First-principles data

Formula  Symmetry  System  Functional  Result  experiment
TiNbMoAl  F-43m  lattice parameters set to TiNbMoRu values  SevenNet-0 (machine-learned potential)  polycrystalline shear modulus in the Voigt-Reuss-Hill approximation 21.00 GPa; Hill-averaged Young's modulus 60.63 GPa; C11 193.4 GPa; C12 170.6 GPa; C44 31.56 GPa; VRH Poisson's ratio 0.443  -
TaMoN  R3m  -  PET-OMat-S (machine-learned potential)  polycrystalline shear modulus in the Voigt-Reuss-Hill approximation 72.01 GPa; Hill-averaged Young's modulus 197.4 GPa; C11 344.4 GPa; C12 197.1 GPa; C13 205.8 GPa; C33 388.2 GPa  -
RbO3I  R3m  -  SevenNet-0 (machine-learned potential)  polycrystalline shear modulus in the Voigt-Reuss-Hill approximation 12.25 GPa; Hill-averaged Young's modulus 30.39 GPa; C11 41.34 GPa; C12 13.66 GPa; C13 10.72 GPa; C33 27.37 GPa  -
Cu  Fm-3m  at 1.5 GPa  PET-OMAD-S (machine-learned potential)  polycrystalline shear modulus in the Voigt-Reuss-Hill approximation 53.74 GPa; Hill-averaged Young's modulus 144.9 GPa; C11 193.5 GPa; C12 141.4 GPa; C44 86.91 GPa; VRH Poisson's ratio 0.348  Cu (A1 (fcc), Fm-3m) at ambient pressure: Poisson's ratio 0.343; Cu (Fm-3m): shear modulus 48.3 GPa (293 K, isotropic aggregate); Cu (Fm-3m) at ambient pressure: Young's modulus 125 GPa (annealed); Cu (cubic, Fm-3m) at ambient pressure: C44 75 GPa (single crystal, 298 K); Cu (fcc, Fm-3m) at ambient pressure: C11 168.4 GPa, C12 121 GPa (single crystal, 298 K)
hexagonal LiI  -  -  LDA  polycrystalline shear modulus in the Voigt-Reuss-Hill approximation 4.92 GPa; Hill-averaged Young's modulus 13.58 GPa; ΔE relative to the B1 phase 21.25 meV/atom; VRH Poisson's ratio 0.380; polycrystalline P-wave velocity 2.614 km/s  LiI (NaCl structure, Fm-3m): shear modulus 10.89 GPa (polycrystal, 298 K, Voigt-Reuss-Hill average of single-crystal constants, from single-crystal elastic constants), Young's modulus 27.45 GPa (polycrystal, 298 K, Voigt-Reuss-Hill average of single-crystal constants, from single-crystal elastic constants), Poisson's ratio 0.262 (polycrystal, 298 K, Voigt-Reuss-Hill average of single-crystal constants, from single-crystal elastic constants), longitudinal speed of sound 2.844 km/s (polycrystal, derived from elastic constants and density, VRH average)
TaMo  Pm-3m  -  PET-OMAD-S (machine-learned potential)  polycrystalline shear modulus in the Voigt-Reuss-Hill approximation 53.21 GPa; Hill-averaged Young's modulus 147.5 GPa; C11 315.0 GPa; C12 164.9 GPa; C44 42.16 GPa; VRH Poisson's ratio 0.386  -
defect chalcopyrite CdGa2Te4  -  -  PET-OMAD-S (machine-learned potential)  polycrystalline shear modulus in the Voigt-Reuss-Hill approximation 17.72 GPa; Hill-averaged Young's modulus 44.20 GPa; C11 42.25 GPa; C12 18.06 GPa; C13 24.01 GPa; C33 48.52 GPa  -
α-GeTe  R3m  -  PBEsol  polycrystalline shear modulus in the Voigt-Reuss-Hill approximation 33.22 GPa; Hill-averaged Young's modulus 79.62 GPa; C11 106.0 GPa; C12 19.17 GPa; C13 25.79 GPa  shear modulus 23.4 GPa (ultrasonic pulse-echo time of flight), Young's modulus 50.9 GPa (resonant ultrasound spectroscopy at room temperature)
Mg3Sb2  C2/m  -  PBEsol  polycrystalline shear modulus in the Voigt-Reuss-Hill approximation 19.13 GPa; Hill-averaged Young's modulus 50.33 GPa; VRH Poisson's ratio 0.315; polycrystalline P-wave velocity 4.175 km/s; vt (polycrystal) 2.168 km/s; Debye temperature (elastic) 244.4 K  Mg3Sb2 (P-3m1): shear modulus 15.7 GPa (resonant ultrasound spectroscopy), Young's modulus 41 GPa (approximate value), longitudinal speed of sound 3.79 km/s, transverse speed of sound 1.98 km/s, Debye temperature 241 K (single crystal, calorimetric, T^3 term of low-temperature heat capacity)
Mg3TiB8  P6/mmm  -  PET-OMAD-S (machine-learned potential)  polycrystalline shear modulus in the Voigt-Reuss-Hill approximation 150.4 GPa; Hill-averaged Young's modulus 350.5 GPa; C11 468.4 GPa; C12 72.26 GPa; C13 48.61 GPa; C33 321.8 GPa  -
CdBeSSe  P3m1  -  PET-OMat-S (machine-learned potential)  polycrystalline shear modulus in the Voigt-Reuss-Hill approximation 26.69 GPa; Hill-averaged Young's modulus 69.58 GPa; C11 87.46 GPa; C12 37.99 GPa; C13 37.20 GPa; C33 143.1 GPa  -
A15 Mo3Ge  Pm-3n  -  PET-OMAD-S (machine-learned potential)  polycrystalline shear modulus in the Voigt-Reuss-Hill approximation 121.6 GPa; Hill-averaged Young's modulus 310.9 GPa; C11 451.5 GPa; C12 124.6 GPa; C44 99.62 GPa; maximum zone-centre phonon frequency ω_max of the modelled cell 272.0 cm^-1  -
cubic Li3Bi  -  -  PBEsol  polycrystalline shear modulus in the Voigt-Reuss-Hill approximation 23.46 GPa; Hill-averaged Young's modulus 55.82 GPa; C11 41.87 GPa; C12 24.04 GPa; C44 43.80 GPa  -
CdCSe3  R-3c  -  SevenNet-0+D3(BJ) (machine-learned potential)  polycrystalline shear modulus in the Voigt-Reuss-Hill approximation 8.95 GPa; Hill-averaged Young's modulus 25.23 GPa; C11 62.95 GPa; C12 46.87 GPa; C13 40.54 GPa; C33 47.72 GPa  -
W3Ni  Pm-3m  -  EAM (force field)  polycrystalline shear modulus in the Voigt-Reuss-Hill approximation 44.98 GPa; Hill-averaged Young's modulus 123.0 GPa; C11 177.0 GPa; C12 143.5 GPa; C44 84.83 GPa; VRH Poisson's ratio 0.367  -
ordered Cs0.75Rb0.25F  Pm-3m  -  PBEsol  polycrystalline shear modulus in the Voigt-Reuss-Hill approximation 11.57 GPa; Hill-averaged Young's modulus 30.29 GPa; maximum zone-centre phonon frequency ω_max of the modelled cell 148.9 cm^-1; mixing energy relative to CsF and RbF in the Fm-3m structure 9.693 meV/atom; VRH Poisson's ratio 0.309; polycrystalline P-wave velocity 3.031 km/s  -
CaAuAs  F-43m  -  PET-OMAD-S (machine-learned potential)  polycrystalline shear modulus in the Voigt-Reuss-Hill approximation 15.77 GPa; Hill-averaged Young's modulus 43.88 GPa; C11 88.28 GPa; C12 57.20 GPa; C44 15.92 GPa; VRH Poisson's ratio 0.392  -
Sr2TeS  P4/mmm  -  PET-OMAD-S (machine-learned potential)  polycrystalline shear modulus in the Voigt-Reuss-Hill approximation 26.29 GPa; Hill-averaged Young's modulus 66.07 GPa; maximum zone-centre phonon frequency ω_max of the modelled cell 172.1 cm^-1; mixing energy relative to SrS and SrTe in the Fm-3m structure 96.16 meV/atom; VRH Poisson's ratio 0.257; polycrystalline P-wave velocity 4.270 km/s  -
PtS  P42/mmc  at 2.5 GPa  PBEsol  polycrystalline shear modulus in the Voigt-Reuss-Hill approximation 32.09 GPa; Hill-averaged Young's modulus 90.28 GPa; C11 223.3 GPa; C12 75.24 GPa; C13 154.8 GPa  -
Na2Te  Fm-3m  +0.8% uniaxial strain along [110]  PBEsol  polycrystalline shear modulus in the Voigt-Reuss-Hill approximation 11.65 GPa; Hill-averaged Young's modulus 29.33 GPa; strain energy per atom 0.134 meV/atom; σ (uniaxial, tension positive) 0.245 GPa; VRH Poisson's ratio 0.259  -
MgZn2Se3  I-4m2  -  PET-OMat-S (machine-learned potential)  polycrystalline shear modulus in the Voigt-Reuss-Hill approximation 22.80 GPa; Hill-averaged Young's modulus 59.61 GPa; C11 88.92 GPa; C12 23.66 GPa; C13 41.80 GPa; C33 72.12 GPa  -
Pb2SnS2Se  P-3m1  -  rev-vdW-DF2  polycrystalline shear modulus in the Voigt-Reuss-Hill approximation 29.35 GPa; Hill-averaged Young's modulus 73.81 GPa; C11 87.61 GPa; C12 26.10 GPa; C13 38.35 GPa; C33 75.12 GPa  -
zinc-blende AlP  F-43m  -  LDA  polycrystalline shear modulus in the Voigt-Reuss-Hill approximation 46.21 GPa; Hill-averaged Young's modulus 118.3 GPa; C11 131.3 GPa; C12 68.76 GPa; C44 60.00 GPa; VRH Poisson's ratio 0.280  -
wurtzite AlN  -  at 5 GPa  PBEsol  polycrystalline shear modulus in the Voigt-Reuss-Hill approximation 120.0 GPa; Hill-averaged Young's modulus 304.9 GPa; C11 401.7 GPa; C12 158.4 GPa; C13 126.8 GPa  AlN (P63mc) at ambient pressure: shear modulus 126 GPa (ceramic, hot-pressed), Young's modulus 310 GPa (ceramic, 99.8% purity), C12 140 GPa; AlN (wurtzite, P63mc) at ambient pressure: C11 410 GPa (300 K), C13 99 GPa (298 K)
ordered HgTe0.75Se0.25  P-43m  -  PBEsol  polycrystalline shear modulus in the Voigt-Reuss-Hill approximation 13.61 GPa; Hill-averaged Young's modulus 37.01 GPa; maximum zone-centre phonon frequency ω_max of the modelled cell 150.0 cm^-1; mixing energy relative to HgTe and HgSe in the F-43m structure 8.095 meV/atom; VRH Poisson's ratio 0.360; polycrystalline P-wave velocity 2.804 km/s  -
CuLaO2  C2/m  -  PBEsol  polycrystalline shear modulus in the Voigt-Reuss-Hill approximation 27.05 GPa; Hill-averaged Young's modulus 74.99 GPa; maximum zone-centre phonon frequency ω_max of the modelled cell 648.6 cm^-1; VRH Poisson's ratio 0.386; polycrystalline P-wave velocity 5.152 km/s; vt (polycrystal) 2.217 km/s  -
Ca2AsCl  R-3m  -  PET-OMAD-S (machine-learned potential)  polycrystalline shear modulus in the Voigt-Reuss-Hill approximation 24.53 GPa; Hill-averaged Young's modulus 59.83 GPa; C11 73.58 GPa; C12 26.71 GPa; C13 15.11 GPa; C33 62.24 GPa  -
RePt  Pmma  -  PET-OMAD-S (machine-learned potential)  polycrystalline shear modulus in the Voigt-Reuss-Hill approximation 141.1 GPa; Hill-averaged Young's modulus 369.3 GPa; VRH Poisson's ratio 0.308; polycrystalline P-wave velocity 4.850 km/s; vt (polycrystal) 2.552 km/s; Debye temperature (elastic) 347.5 K  -
fcc Ag  -  -  PET-OMAD-S (machine-learned potential)  polycrystalline shear modulus in the Voigt-Reuss-Hill approximation 40.63 GPa; Hill-averaged Young's modulus 108.8 GPa; C11 148.2 GPa; C12 94.60 GPa; C44 53.71 GPa; maximum zone-centre phonon frequency ω_max of the modelled cell 174.1 cm^-1  shear modulus 27 GPa (isotropic), Young's modulus 82.7 GPa (293 K, isotropic aggregate), C11 122 GPa (cubic, single crystal, 298 K, adiabatic), C12 89.4 GPa (single crystal), C44 46 GPa (cubic, single crystal, 298 K)
NaH  Fm-3m  -  PBEsol  polycrystalline shear modulus in the Voigt-Reuss-Hill approximation 20.40 GPa; Hill-averaged Young's modulus 47.72 GPa; C11 47.67 GPa; C12 12.30 GPa; C44 22.43 GPa; maximum zone-centre phonon frequency ω_max of the modelled cell 839.9 cm^-1  -
half-Heusler LiZnN  -  -  PET-OMAD-S (machine-learned potential)  polycrystalline shear modulus in the Voigt-Reuss-Hill approximation 92.07 GPa; Hill-averaged Young's modulus 221.2 GPa; C11 285.9 GPa; C12 41.99 GPa; C44 76.18 GPa; VRH Poisson's ratio 0.201  -
ordered AlP0.5Sb0.5  P-4m2  +2% strain applied along the [100] axis  PBEsol  polycrystalline shear modulus in the Voigt-Reuss-Hill approximation 35.83 GPa; Hill-averaged Young's modulus 90.72 GPa; strain energy per atom 2.883 meV/atom; σ (uniaxial, tension positive) 1.873 GPa; VRH Poisson's ratio 0.266  -